| compound | symmetry | case | theory | theoretical band gap [eV] | experiment |
|---|---|---|---|---|---|
| Rb3Bi | - | slab model of the (0001) surface, about 12 Å thick, with Cs for the outermost Rb | WC | 0.15 | - |
| TiFe | - | slab model of the (110) surface, about 12 Å thick | DFT-LDA | 0.00 | - |
| W3TeSe5 | - | freestanding sheet | GGA-PBEsol | 1.49 | - |
| Fe2CoNi | Cmcm, no. 63 | (001) surface, 4.0 Å film | r2SCAN meta-GGA | 0.00 | - |
| AuCuSn2 | Pnnm | (010) surface, 10.8 Å film | DFT-LDA | 0.00 | - |
| ZrSiO4 | P2, no. 3 | - | HSE06 hybrid DFT | 6.30 | ZrSiO4 (phase not stated): band gap = 6.5 eV |
| WMoS3Se | Cm, no. 8 | freestanding sheet, 2 layers | HSE06@PBE | 1.64 | - |
| AgCu | - | slab model of the (001) surface, about 9 Å thick, with Ir for the outermost Ag | optB86b-vdW | 0.00 | - |
| Cd3ZnS2Se2 | Cm, no. 8 | (010) surface, 4.1 Å film | DFT-LDA | 2.59 | - |
| AlH3 | Fd-3m, no. 227 | - | HSE06@PBE | 4.19 | AlH3 (R-3c): optical gap = 3.72 eV (powder, UV-vis diffuse reflectance absorption edge) |
| In3PAs2 | Pmm2, no. 25 | - | AM05 | 0.00 | In3PAs2 (alloy, F-43m): band gap = 0.7 eV (0 K, transmission edge and photoluminescence) |
| SiGe | Imm2 | - | HSE06 hybrid DFT | 0.78 | Si0.5Ge0.5 (alloy, amorphous): optical gap = 1.45 eV (film, hydrogenated a-Si,Ge:H, about 50 at.% Ge, glow discharge, Tauc plot) |